Simulation summary

According to MACE-MPA-0 (machine-learned potential), Ni<sub>4</sub>SiGe (P-6m2) has an average volume per atom of 11.4 A^3/atom. According to Tersoff (force field), SiGe<sub>11</sub> (P3m1) (+1.5% uniaxial strain along [11-20]) has an average volume per atom of 22.6 A^3/atom. According to MACE-MPA-0 (machine-learned potential), Sn3C2Ge (Imm2) has an average volume per atom of 20.0 A^3/atom. According to PET-OMAD-S (machine-learned potential), InAlO<sub>3</sub> (Cm) has an average volume per atom of 11.1 A^3/atom. According to PET-MAD-S 1.6 (machine-learned potential), rock-salt cesium chloride (Fm-3m) has an average volume per atom of 42.7 A^3/atom. Experimentally, it has a volume of 43.24 Å³/atom (diffraction). At the DFT (r2SCAN) level, monoclinic hafnium oxide (+1.2% biaxial strain in the (001) plane) shows an average volume per atom of 11.5 A^3/atom. Experimentally, unstrained HfO2 (P21/c) has a volume of 11.53 Å³/atom (diffraction). According to PET-OMat-S (machine-learned potential), YSc2AlN4 (Fmmm) has an average volume per atom of 11.8 A^3/atom. At the DFT-LDA level, zinc-blende germanium carbide (F-43m) shows an average volume per atom of 11.7 A^3/atom. At the DFT (r2SCAN) level, Pb<sub>3</sub>CdSn<sub>2</sub>S<sub>6</sub> (Cmmm) (+1.5% biaxial strain in the (100) plane) shows an average volume per atom of 25.7 A^3/atom. At the SCAN level, CaAl<sub>2</sub>Si<sub>2</sub> (P-3m1) shows an average volume per atom of 20.9 A^3/atom. In experiments on it, the volume is 21.11 Å³/atom (diffraction). According to DFT (PBE), TaMoN<sub>2</sub> (P-3m1) has an average volume per atom of 10.5 A^3/atom. According to PET-OMat-S (machine-learned potential), lanthanum yttrium oxide (P3m1) has an average volume per atom of 15.2 A^3/atom. At the PET-OMat-S (machine-learned potential) level, cesium hexafluorostannate (P-3m1) shows an average volume per atom of 20.7 A^3/atom. At the DFT (PBE) level, MgZn<sub>2</sub>O<sub>3</sub> (Imm2) shows an average volume per atom of 12.3 A^3/atom. According to DFT-LDA, Na2ThF6 (P-62m) has an average volume per atom of 12.2 A^3/atom. According to r2SCAN+D3(BJ), rutile tin dioxide (-1.2% biaxial strain in the (110) plane) has an average volume per atom of 11.8 A^3/atom. As measured, unstrained SnO2 (P42/mnm) has a volume of 11.92 Å³/atom (diffraction). According to DFT-LDA, MnCoPt<sub>3</sub>Ni<sub>3</sub> (P-4m2) (-0.75% biaxial strain in the (001) plane) has an average volume per atom of 12.0 A^3/atom. At the PET-OMAD-S (machine-learned potential) level, Pb<sub>2</sub>GaSbO<sub>6</sub> (P4/mmm) (+1% biaxial strain in the (100) plane) shows an average volume per atom of 12.7 A^3/atom. At the r2SCAN+rVV10 level, AsVSe<sub>4</sub> (P-6m2) shows an average volume per atom of 21.8 A^3/atom. At the DFT (PBEsol) level, A15 V3Si (Pm-3n) (at 4 GPa) shows an average volume per atom of 12.3 A^3/atom. Experimentally, V3Si (Pm-3n) at ambient pressure has a volume of 13.24 Å³/atom (diffraction). At the PET-MAD-S 1.6 (machine-learned potential) level, Li<sub>6</sub>GeWS<sub>8</sub> (P-42m) shows an average volume per atom of 26.7 A^3/atom. At the DFT (PBEsol) level, Li<sub>6</sub>CSe (P-6m2) (at 9 GPa) shows an average volume per atom of 10.9 A^3/atom. According to DFT (PBE), InGaAlSb3 (P3m1) (+1% uniaxial strain along [1-100]) has an average volume per atom of 32.8 A^3/atom. According to MACE-MPA-0 (machine-learned potential), silica (P2<sub>1</sub>3) has an average volume per atom of 15.9 A^3/atom. As measured, SiO2 (P213) has a volume of 15.29 Å³/atom (diffraction).